Calculated properties

Within DFT-r2SCAN, Ba2 Eu1 Sb2 in P-3m1, no. 164 is found to have an atomic volume of 42.3 Å^3/atom.

MoCu$_{3}$Te$_{4}$ (molybdenum copper telluride) in P$\bar{4}$3m, #215 was studied in DFT (LDA), where its atomic volume equals 23.9 Å^3/atom.

MgZn3Hg2S6 in P1 was studied in MACE-MPA-0 (machine-learned potential), where its atomic volume equals 22.7 Å^3/atom.

the Ni-Pd-Au-In compound Ni$_{2}$Pd$_{2}$Au$_{3}$In$_{2}$ in P1, #1 (ordered Cm structure) was studied in MACE-MPA-0 (machine-learned potential), where its atomic volume equals 16.3 Å^3/atom.

Within DFT-r2SCAN, AlPb$_{2}$NbO$_{6}$ (aluminum lead niobium oxide) in Amm2, #38 is found to have an atomic volume of 12.3 Å^3/atom.

RbLiCoSe$_{2}$ (rubidium lithium cobalt selenide) in I$\bar{4}$m2, #119 was studied in SevenNet-0 (machine-learned potential) (remark: not the ground state), where its atomic volume equals 23.8 Å^3/atom.

BGaNP in Cmm2, #35 was studied in rVV10, where its atomic volume equals 16.8 Å^3/atom.

CsO$_{4}$PRb$_{2}$ in I$\bar{4}$2m, #121 was studied in vdW-DF-cx, where its atomic volume equals 20.2 Å^3/atom.

Within DFT-PBEsol, Hf5ZrMnZn5 in Imm2 is found to have an atomic volume of 17.0 Å^3/atom.

the Cu-Co-Ni compound Cu$_{2}$Co$_{7}$Ni in P3m1, #156 (at 20 GPa) was studied in SevenNet-l3i5 (machine-learned potential), where its atomic volume equals 10.1 Å^3/atom.

C$_{10}$H$_{12}$As$_{2}$O$_{4}$ in P$\bar{1}$, #2 was studied in HSE06+D3, where its atomic volume equals 11.2 Å^3/atom.

Within DFT-r2SCAN, ScRhSnAl4 in P4/mmm (-0.5% biaxial strain in the (100) plane) is found to have an atomic volume of 17.7 Å^3/atom.

Cd$_{5}$Pb$_{2}$SeTe$_{6}$ in R3m, #160 was studied in DFT-PBEsol, where its atomic volume equals 28.1 Å^3/atom.

TiV4Mo in F-43m was studied in PET-OMat-S (machine-learned potential), where its atomic volume equals 14.5 Å^3/atom.

Within PET-OMAD-S (machine-learned potential), SrMgCr$_{2}$O$_{8}$ (strontium magnesium chromium oxide) in I$\bar{4}$m2, #119 is found to have an atomic volume of 13.3 Å^3/atom.

Within DFT-PBEsol, the Hf-Nb-Al compound Hf$_{2}$NbAl in Cmcm, #63 (-1% uniaxial strain parallel to [001]) is found to have an atomic volume of 18.7 Å^3/atom.

Within rev-vdW-DF2, Al$_{2}$In$_{4}$N$_{3}$Sb$_{3}$ in P3m1, #156 (at 1.5 GPa) is found to have an atomic volume of 20.3 Å^3/atom.

NaCaLaBr$_{6}$ (sodium calcium lanthanum bromide) in P3, #143 was studied in PET-MAD-S 1.6 (machine-learned potential), where its atomic volume equals 28.2 Å^3/atom.

Within r²SCAN+D3(BJ), PtNb2S6 in C2/m (at 3 GPa) is found to have an atomic volume of 18.1 Å^3/atom.

Within PET-OMat-S (machine-learned potential), CuBeSe$_{2}$ (copper beryllium selenide) in I$\bar{4}$2d, #122 (+0.5% uniaxial strain parallel to [110]) is found to have an atomic volume of 19.0 Å^3/atom.

Within DFT-PBEsol, CrRh$_{2}$Se$_{4}$ (chromium rhodium selenide) in C2/m, #12 (parallel spin alignment) is found to have an atomic volume of 17.9 Å^3/atom.

Pb$_{4}$Se$_{2}$Sn$_{3}$Te$_{5}$ in R3m, #160 was studied in DFT-r2SCAN, where its atomic volume equals 32.2 Å^3/atom.

Experiment gives VO2 (P21/c) a volume of 9.79 Å³/atom (diffraction). Within DFT-r2SCAN, VO$_{2}$ (vanadium(IV) oxide) in C2/m, #12 is found to have an atomic volume of 10.2 Å^3/atom.

the Co-Cu compound Co$_{3}$Cu$_{4}$ in R3m, #160 was studied in DFT-r2SCAN, where its atomic volume equals 11.2 Å^3/atom.